DFT results

Ba2YInSe5 (space group Cmc2_1), under biaxial strain of -0.5% in the (001) plane
functional: DFT (PBEsol)
volume: 28.7 Å³ per atom
measured: unstrained Ba2YInSe5 (Cmc21): volume 29.37 Å³/atom (153 K, diffraction)